DFT results

## cubic BN
DFT (PBEsol) results
orientationally averaged electronic relative permittivity ε$_r$,∞: 4.622
static refractive index n(0) averaged over directions: 2.150
birefringence (n$_e$ − n$_o$): 0.000
expt.: electronic permittivity = 4.5, refractive index = 2.117 (zincblende, nominally at 540-590 nm); BN (hexagonal layered (hBN), P63/mmc): size of the birefringence = 0.9 (single crystal, at 250 nm, optically negative, imaging spectroscopic ellipsometry)

## 1T-PtSe$_2$, at 2 GPa
DFT (PBE) results
N(E) within ~0.2 eV of E$_F$: 0.241 states/eV per atom

## C2 Si1 in P3m1, -3.6% biaxial strain in the (0001) plane, other dimensions held
DFT (r2SCAN) results
calculated minimum vertical band gap: 3.248 eV

## fcc Au
DFT (r2SCAN) results
N(E) within ~0.2 eV of E$_F$: 0.272 states/eV per atom
mean Fermi velocity ⟨v$_F$⟩: 14.22 10⁵ m/s

## Cd6S5Se in P3m1, +1.6% biaxial strain in the (10-10) plane
HSE06@PBE results
calculated minimum vertical band gap: 1.532 eV

## AlB2-type VB$_2$, -3% biaxial strain in the (0001) plane
DFT (PBE) results
N(E) within ~0.2 eV of E$_F$: 0.441 states/eV per atom
mean Fermi velocity ⟨v$_F$⟩: 4.750 10⁵ m/s
strain-induced change in total energy: 34.52 meV per atom
mean in-plane stress σ$_∥$ (positive = tensile): -24.34 GPa

## C3 Hf1 N1 Zr3 in R3m
PET-OMAD-S (machine-learned potential) results
K$_0$: 226 GPa

## 1T-SnSSe, +1.5% biaxial strain in the (0001) plane
MS2 results
conduction-band effective mass: 0.34 mₑ

## Cu2As2O7 in C2, -2% biaxial strain in the (100) plane
DFT (PBE) results
remark: not the ground state
N(E) within ~0.4 eV of E$_F$: 0.157 states/eV per atom
spin polarisation near the Fermi level: -1.97 %
maximum site-projected spin moment: 0.591 μB
strain-induced change in total energy: 4.219 meV per atom
mean in-plane stress σ$_∥$ (positive = tensile): -2.605 GPa

## gold iodide (AuI) in P4$_2$/ncm
LDA (VWN) results
direction-averaged hole mass m$_h$ (harmonic mean): 0.457 mₑ

## hafnium zirconium niobium selenide (HfZrNbSe$_6$), free-standing 2D crystal, +0.75% biaxial strain in its plane
WC results
remark: doubtful
N(E) within ~0.2 eV of E$_F$: 0.526 states/eV per atom

## Fe in Fm$\bar{3}$m
PET-OMat-S (machine-learned potential) results
K$_0$: 108 GPa
expt.: Fe (Im-3m): bulk modulus = 168 GPa (293 K)

## Ge3Si3N8 in P-6, +3% uniaxial strain along [1-100], other dimensions held
DFT (PBEsol) results
mean nearest-neighbour (NN) spacing: 1.787 Å
shortest center-to-vertex distance in the Ge coordination polyhedron: 1.842 Å
longest Ge–X distance (X = first-shell neighbor): 1.893 Å

## Cd2 Hg1 S2 Se1 in Imm2
Stillinger-Weber (force field) results
remark: without LO-TO splitting
maximum zone-center phonon frequency (no LO-TO splitting): 368 cm-1

## Sr2CeWS6 in P4/mmm, on the lattice of Ba2CeWS6
DFT (r2SCAN) results
remark: doubtful
N(E) within ~0.2 eV of E$_F$: 0.505 states/eV per atom

## intermetallic Co$_4$Al$_3$Fe in P4/mmm, +3% biaxial strain in the (100) plane
DFT-LDA results
net spin moment: 0.7 μ_B/atom

## cadmium lead oxide (CdPbO$_2$), free-standing 2D crystal
DFT (PBEsol) results
calculated minimum vertical band gap: 2.717 eV

## lithium titanium cobalt carbide (LiTiCo$_6$C$_2$) in P4/mmm
DFT (PBEsol) results
N(E) within ~0.2 eV of E$_F$: 0.639 states/eV per atom
spin polarisation near the Fermi level: -45.98 %
maximum site-projected spin moment: 0.521 μB
Hill-averaged shear modulus G$_H$: 108.0 GPa
modulus of elasticity (Hill average): 279.3 GPa
C11: 466.1 GPa

## lithium manganese vanadium fluoride (Li$_2$MnVF$_{10}$) in P$\bar{1}$
PBE+U results
net spin moment: 0.3 μ_B/atom

## Ge2 In2 O7 in Fd$\bar{3}$m, at 4 GPa
r2SCAN+D3(BJ) results
mean atomic volume: 10 Å3/atom
expt.: Ge2 In2 O7 (C2/m) at ambient pressure: volume = 12.73 Å³/atom (300 K, diffraction)

## zinc blende MgS
PBE0 results
calculated minimum vertical band gap: 5.244 eV

## Al2 As1 P1 in R3m, -1.5% uniaxial strain along [0001]
DFT-LDA results
conduction-band effective mass: 0.32 mₑ

## AlBNP in P3m1
DFT (PBE) results
K$_0$: 164 GPa

## GeInSb3Te7 in P3m1
DFT (PBEsol) results
N(E) within ~0.4 eV of E$_F$: 0.195 states/eV per atom